Calculated properties

We ran DFT-PBEsol on Ni4TiZrSi4 in #65 and found that its density of states within about 0.2 eV of the Fermi level is 0.672 states/eV per atom.

We ran PBE+U on BaSrNi4O8 in #59 and found that its volume is 12.8 Å³ per atom.

In experiments on CoSb3 (Im-3), the longitudinal speed of sound is 4.76 km/s (skutterudite, 298 K, 99% dense), the transverse speed of sound is 2788 m/s (skutterudite, 298 K) and the Debye temperature is 307 K (from the speed of sound). When CoSb3 in Im-3 is calculated with DFT-PBE, the longitudinal speed of sound in a polycrystal is 4.667 km/s, the transverse speed of sound in a polycrystal is 2.789 km/s and the elastic Debye temperature is 320.2 K.

We ran PET-OMat-S (machine-learned potential) on CdZnO2 in #156 (-0.75% [0001] uniaxial strain) and found that its volume is 14.6 Å³ per atom.